First-principles data

Formula & Space group & Case & Functional & Remark & Volume [Å³ per atom] & expt. \\
\hline
Ir4AgCu & Amm2 & - & DFT-PBEsol & - & 14.1 & - \\
Ta2Co3Al & Cmmm & - & EAM (force field) & - & 14.0 & - \\
AgCuAuI2Br2 & C2 & - & GFN1-xTB (tight binding) & doubtful: it relaxed to a cell whose proportions differ from the given one's by over 8% & 31.9 & - \\
CsBrF2 & P63/mmc & - & PET-MAD-S 1.6 (machine-learned potential) & - & 30.9 & - \\
Ga$_{4}$B$_{3}$As$_{7}$ & R3m & -1% (0001) biaxial strain & PET-OMAD-S+D3(BJ) (machine-learned potential) & - & 17.9 & - \\
NiAg$_{3}$O$_{6}$ & Cmmm & - & CHGNet 0.3.0 (machine-learned potential) & doubtful: it relaxed to a cell whose proportions differ from the given one's by over 8% & 12.7 & - \\
Ni$_{3}$Zn & I4/mmm & - & CHGNet 0.3.0 (machine-learned potential) & - & 11.3 & - \\
LaGa2 & Fd-3m & - & DFT (r2SCAN) & - & 21.6 & LaGa2 (P6/mmm): volume 23.79 Å³/atom (diffraction) \\
Cu$_{3}$GeS$_{4}$ & Pmn2$_{1}$ & - & DFT-PBEsol & - & 17.6 & Cu3GeS4 (C2/c): volume 28.57 Å³/atom (296 K, diffraction) \\
SrCaPd$_{2}$Al$_{4}$Si$_{2}$ & C2 & - & DFT-PBEsol & - & 18.7 & - \\
B19 WIr & Pmma & - & hybrid DFT (HSE06) & - & 14.7 & volume 14.78 Å³/atom (diffraction) \\
gamma-Ba$_{4}$Ta$_{2}$O$_{9}$ & P6$_{3}$/m & at 8 gigapascals & DFT-PBEsol & - & 16.0 & Ba4Ta2O9 (P63/m) at ambient pressure: volume 17.83 Å³/atom (diffraction) \\